Simulation summary

At the PBEsol+D3(BJ) level, SiP (R-3m) (at 4.5 GPa) shows a lowest Γ-point phonon frequency excluding acoustic modes (imaginary reported as negative) of 97.52 cm^-1. According to r2SCAN, lead tetroxide (Pbam) has a lowest Γ-point phonon frequency excluding acoustic modes (imaginary reported as negative) of 31.54 cm^-1, a mean electronic dielectric constant ε∞ of 5.906 and a directionally averaged long-wavelength refractive index of 2.430. In experiments on Pb3O4 (P42/mbc), the refractive index is 2.42 (at 671 nm, mineralogical index in lithium light).